DFT results

formula; space group; system; theory; remark; result; experiment
Mg-Hf co-doped h-BN-like AlN (8.33% Mg, 8.33% Hf of cation sites), constrained to be planar; -; clamped to the wurtzite phase's (0001) plane at -1% biaxial strain, one quasi-random Al40Mg4Hf4N48 cell; r²SCAN; not checked against measurements; "a-axis lattice constant 3.143 Å; c-axis length 4.550 Å"; -
polar Pca2₁ HfO2 with cation-site fractions of 9.38% Ga and 9.38% V; -; stress-free, one quasi-random Hf26Ga3V3O64 cell; r²SCAN+rVV10; not checked against measurements; "a-axis lattice constant 5.269 Å; lattice constant b 4.968 Å; c-axis length 5.019 Å"; -
polar orthorhombic (Pca21) ZrO2 with Sr on 3.12% of the cation sites, compensating vacancies on 1.56% of the O sites and uncompensated vacancies on 1.56% of the O sites; -; stress-free, one quasi-random Zr31SrO62 cell; r²SCAN; not checked against measurements; "a-axis lattice constant 5.291 Å; lattice constant b 5.075 Å; c-axis length 5.115 Å"; -
zinc blende GaN co-doped with 12.5% Ca and 12.5% Ge on the cation sites; -; stress-free, one quasi-random Ga36Ca6Ge6N48 cell; r²SCAN+rVV10; not checked against measurements; a-axis lattice constant 4.571 Å; -
zinc blende AlN co-doped with 12.5% Zn and 12.5% Sn on the cation sites; -; stress-free, one quasi-random Al36Zn6Sn6N48 cell; r²SCAN; not checked against measurements; a-axis lattice constant 4.466 Å; -
rutile cell of 8 TiO2 formula units with 1 Ti replaced with Mg and 1 O atom removed; -; lowest arrangement found, (110) film clamped to the lattice of RuO2, space group P1, the ideal rutile cell's axes a ≤ b; GGA-PBEsol; "not checked against measurements; for one orientation of the dopants; the film keeps a shear from its dopants' order"; "a-axis lattice constant 4.510 Å; lattice parameter b 4.515 Å; cell length c 3.094 Å"; -
layered hexagonal ZnS doped with 16.7 cat% Mg, held flat; -; stress-free, one quasi-random Zn40Mg8S48 cell; LDA; not checked against measurements; "a-axis lattice constant 3.961 Å; c-axis length 5.532 Å"; -
rutile-type TiO2 with 1 Nd and 1 Ta substituted on the Ti sublattice per 16-formula-unit cell; -; lowest arrangement found, stress-free, space group Cm, the ideal rutile cell's axes a ≤ b; GGA-PBEsol; "not checked against measurements; the rutile cell is partly reconstructed; the rutile cell can't hold a distortion that may lower it"; "a-axis lattice constant 4.634 Å; lattice parameter b 4.634 Å; cell length c 3.006 Å; unit-cell volume per formula unit (V/Z) 32.28 Å³; max(abs(α − 90°), abs(β − 90°), abs(γ − 90°)) 0.5 °"; -
dinickel silicide; Pnma, #62; Co2Si-type structure, axes b < a < c; GGA-PBEsol; -; "cell parameter a 4.920 Å; lattice parameter b 3.702 Å; unit cell dimension c 7.010 Å"; a = 5.009 Å (powder, X-ray diffraction, on the paper's own axes)
rutile cell of 8 TiO2 formula units with 2 Ti replaced with Sc and 1 O atom removed; -; lowest arrangement found, (101) film clamped to the lattice of SnO2, space group P1, the ideal rutile cell's axes; LDA; "not checked against measurements; the film keeps a shear from its dopants' order"; "a-axis lattice constant 4.700 Å; lattice parameter b 4.727 Å; cell length c 3.001 Å"; -
perovskite SrTiO3 with 1 Sr replaced by Ca and 1 Ti by Zr in a supercell of 8 formula units; -; one quasi-random cell, stress-free, space group P1, pseudocubic axes a ≤ b ≤ c; GGA-PBEsol; not checked against measurements; "a-axis lattice constant 3.910 Å; lattice parameter b 3.911 Å; cell length c 3.918 Å; unit-cell volume per formula unit (V/Z) 59.91 Å³"; -
polar orthorhombic (Pca21) HfO2 with Al on 3.12% of the cation sites and H on 1.56% of the anion sites; -; stress-free, one quasi-random Hf31AlO63H cell; r²SCAN+rVV10; not checked against measurements; "a-axis lattice constant 5.229 Å; lattice constant b 5.004 Å; c-axis length 5.026 Å"; -
zinc blende GaN co-doped with 4.17% Mg and 4.17% Sn on the cation sites; -; stress-free, one quasi-random Ga44Mg2Sn2N48 cell; GGA-PBEsol; not checked against measurements; a-axis lattice constant 4.525 Å; -
perovskite BaZrO3 with 1 Zr vacancy and 2 O vacancies in 8 formula units; -; lowest arrangement found, stress-free, space group Pm, pseudocubic axes a ≤ b ≤ c; r²SCAN+rVV10; not checked against measurements; "a-axis lattice constant 4.168 Å; lattice parameter b 4.172 Å; cell length c 4.221 Å; unit-cell volume per formula unit (V/Z) 73.40 Å³; average inter-octahedral bond angle at the shared anions 169.7 °; max(abs(α − 90°), abs(β − 90°), abs(γ − 90°)) 0.4 °"; -
Li-P co-doped h-BN-like GaN (4.17% Li, 4.17% P of cation sites), constrained to be planar; -; stress-free, one quasi-random Ga44Li2P2N48 cell; GGA-PBEsol; not checked against measurements; "a-axis lattice constant 3.291 Å; c-axis length 4.702 Å"; -
perovskite BaTiO3 with 1 Zn for Ti and 2 Nb for Ti in 8 formula units; -; lowest arrangement found, stress-free, space group Cm, pseudocubic axes a ≤ b ≤ c; r²SCAN+rVV10; not checked against measurements; "a-axis lattice constant 4.027 Å; lattice parameter b 4.044 Å; cell length c 4.044 Å; unit-cell volume per formula unit (V/Z) 65.86 Å³; average inter-octahedral bond angle at the shared anions 173.8 °; max(abs(α − 90°), abs(β − 90°), abs(γ − 90°)) 0.2 °"; -
Zn/Hf co-doped rocksalt Al0.67Sc0.33N with 4.17% Zn and 4.17% Hf on the cation sites; -; stress-free, one quasi-random Al28Sc16Hf2Zn2N48 cell; LDA; not checked against measurements; a-axis lattice constant 4.210 Å; -
Sr/Zr co-doped rocksalt GaN with 4.17% Sr and 4.17% Zr on the cation sites; -; stress-free, one quasi-random Ga44Sr2Zr2N48 cell; r²SCAN; not checked against measurements; a-axis lattice constant 4.296 Å; -
Li/Sc co-doped rocksalt ZnO with 4.17% Li and 4.17% Sc on the cation sites; -; stress-free, one quasi-random Zn44Li2Sc2O48 cell; LDA; not checked against measurements; a-axis lattice constant 4.216 Å; -
Zn-Ti co-doped h-BN-like GaN (16.7% Zn, 16.7% Ti of cation sites), constrained to be planar; -; clamped to the wurtzite phase's (0001) plane at +2% biaxial strain, one quasi-random Ga32Zn8Ti8N48 cell; GGA-PBEsol; not checked against measurements; "a-axis lattice constant 3.275 Å; c-axis length 4.764 Å"; -
(Ga + V)-doped rutile TiO2 (16-f.u. cell, Ti sites substituted with 1 Ga and 1 V); -; lowest arrangement found, stress-free, space group Cm, the ideal rutile cell's axes a ≤ b; r²SCAN+rVV10; not checked against measurements; "a-axis lattice constant 4.583 Å; lattice parameter b 4.583 Å; cell length c 2.948 Å; unit-cell volume per formula unit (V/Z) 30.96 Å³; max(abs(α − 90°), abs(β − 90°), abs(γ − 90°)) 0.3 °"; -
polar o-ZrO2 co-doped with cation-site Y (3.12%) and anion-site Cl (1.56%); -; stress-free, one quasi-random Zr31YO63Cl cell; GGA-PBEsol; not checked against measurements; "a-axis lattice constant 5.279 Å; lattice constant b 5.076 Å; c-axis length 5.089 Å"; -
Pca21 ZrO2 with Se replacing 3.12% of the anions; -; stress-free, Zr32O62Se2 cell; r²SCAN; not checked against measurements; "a-axis lattice constant 5.324 Å; lattice constant b 5.118 Å; c-axis length 5.124 Å"; -
layered hexagonal BeO doped with 16.7 cat% Zn, held flat; -; stress-free, one quasi-random Be40Zn8O48 cell; r²SCAN; not checked against measurements; "a-axis lattice constant 2.782 Å; c-axis length 5.321 Å"; -
wz-GaN:Li,Ta with 4.17% Li and 4.17% Ta as percentages of all cation sites; -; stress-free, one quasi-random Ga44Li2Ta2N48 cell; r²SCAN; not checked against measurements; "a-axis lattice constant 3.200 Å; c-axis length 5.190 Å"; -
(Sc, Nb) co-doped SrZrO3 perovskite (1 Sc and 1 Nb on Zr sites per 8 f.u.); -; lowest arrangement found, stress-free, space group P-1, pseudocubic axes a ≤ b ≤ c; GGA-PBEsol; not checked against measurements; "a-axis lattice constant 4.067 Å; lattice parameter b 4.073 Å; cell length c 4.075 Å; unit-cell volume per formula unit (V/Z) 67.49 Å³; average inter-octahedral bond angle at the shared anions 156.1 °; max(abs(α − 90°), abs(β − 90°), abs(γ − 90°)) 0.5 °"; -
perovskite BaTiO3 with 1 Ti replaced by Zn and 2 Ba by La in a supercell of 8 formula units; -; lowest arrangement found, stress-free, space group Cm, pseudocubic axes a ≤ b ≤ c; GGA-PBEsol; not checked against measurements; "a-axis lattice constant 3.946 Å; lattice parameter b 3.986 Å; cell length c 3.986 Å; unit-cell volume per formula unit (V/Z) 62.69 Å³; average inter-octahedral bond angle at the shared anions 172.5 °; max(abs(α − 90°), abs(β − 90°), abs(γ − 90°)) 0.4 °"; -
cubic (B1) AlN with 12.5% Mg on the cation sublattice and 4.17% compensating vacancies on the N sublattice; -; stress-free, one quasi-random Al42Mg6N46 cell; GGA-PBEsol; not checked against measurements; a-axis lattice constant 4.091 Å; -
nonpolar layered hexagonal AlN with its layers held flat and zinc substituting for 4.17% of the cations and oxygen for 4.17% of the anions; -; stress-free, one quasi-random Al46Zn2N46O2 cell; r²SCAN+rVV10; not checked against measurements; "a-axis lattice constant 3.294 Å; c-axis length 4.153 Å"; -
Hf-doped BaZrO3 perovskite (6 Hf replacing Zr per 8 f.u.); -; one quasi-random cell, stress-free, space group P4/mmm, pseudocubic axes a ≤ b ≤ c; r²SCAN+rVV10; not checked against measurements; "a-axis lattice constant 4.172 Å; lattice parameter b 4.172 Å; cell length c 4.172 Å; unit-cell volume per formula unit (V/Z) 72.63 Å³; average inter-octahedral bond angle at the shared anions 180.0 °"; -
Mg-Ge co-doped h-BN-like AlN (25% Mg, 25% Ge of cation sites), constrained to be planar; -; stress-free, one quasi-random Al24Mg12Ge12N48 cell; r²SCAN+rVV10; not checked against measurements; "a-axis lattice constant 3.352 Å; c-axis length 4.270 Å"; -
layered hexagonal (held flat) AlN with Ga on 4.17% of the cation sites and La on 4.17% of the cation sites; -; stress-free, one quasi-random Al44Ga2La2N48 cell; GGA-PBEsol; not checked against measurements; "a-axis lattice constant 3.343 Å; c-axis length 4.254 Å"; -